First-principles data

DFT-HSE06 predicts that lithium orthovanadate (I4̄2m) has a computed band gap E_g of 5.74 eV. When Li3VO4 (Pmn21) is measured, the optical gap is 3.87 eV (single crystal, UV-visible transmission edge).
LDA (VWN) gives Pt₅S₃Se₅Te₂ (P3m1) (at p = 2 GPa) a computed band gap E_g of 0.00 eV.